Calculated properties

Within MACE-MPA-0 (machine-learned potential), tetragonal RhY2Zn [No. 123] ((001) biaxial strain, ε = -1.5%) is found to have an energy relative to the unstrained structure of 3.719 meV per atom and a half-trace of the in-plane stress tensor (compression negative) of -1.793 GPa.
When unstrained RuAl (Pm-3m) is measured, the bulk modulus is 208 GPa (polycrystal, experimental column of Table 8). Within PBE, B2 RuAl [Pm-3m] (on the lattice of RuGa) is found to have a B_0 of 183 GPa.
Within r²SCAN, tetragonal HfO6Pb2Zr [No. 123] (remark: doubtful: it includes the strain energy of another functional's geometry) is found to have an E_form of -2.8 eV/atom.
Within PBE+D3(BJ), hexagonal BrNbP [No. 187] ((0001) biaxial strain, ε = +0.75%) (remark: doubtful) is found to have a DOS near E_F (about ±0.2 eV) of 0.415 states/eV per atom.
Measurements on YTaO4 (M' monoclinic, P2/c) find a = 5.295, b = 5.46, c = 5.108 Å (300 K, P2/a setting, powder XRD, on the paper's own axes) and a density of 7.55 g/cm³ (lightly doped phosphor). M'-yttrium tantalate [No. 13] (uniaxially strained by -0.8% along [100]) was studied in PBE, where its cell length a equals 5.107 Å, its cell length b equals 5.559 Å, its cell parameter along the c axis equals 5.345 Å, its crystallographic density D_x equals 7.351 g/cm^3, its mean nearest-neighbour distance equals 1.989 Å and its shortest O–neighbor distance in the first coordination shell equals 1.884 Å.
Na2FeO3 [Cmc21] was studied in r²SCAN+rVV10, where its maximum atom-resolved spin moment equals 3.016 Bohr magnetons.
Within HSE06@PBE, HfSi2N4 [I-42d] is found to have a calculated band gap of 4.3 eV.
Cs4LiAgV2O8 [Cm] (+3% uniaxial strain along [100]) was studied in MACE-MPA-0 (machine-learned potential), where its energy relative to the unstrained structure equals 0.786 meV per atom and its σ_uniaxial (tensile > 0) equals 0.411 GPa.
Within GW (G0W0@PBEsol), monoclinic GeN2OSi [No. 8] is found to have a calculated minimum direct energy gap of 6.048 eV.
Within PBEsol, cristobalite-type boron arsenate [No. 82] ((001) biaxial strain, ε = +3%) is found to have an energy relative to the unstrained structure of 3.910 meV per atom and a half-trace of the in-plane stress tensor (compression negative) of 1.939 GPa.
Ru2CoNiAl4 [R-3m] (+2.4% uniaxial strain along [0001]) was studied in PBE, where its atomic volume equals 13 Å³ per atom.
orthorhombic BaO6SrZr2 [No. 44] was studied in r²SCAN, where its electron effective mass m* equals 0.66 m_0.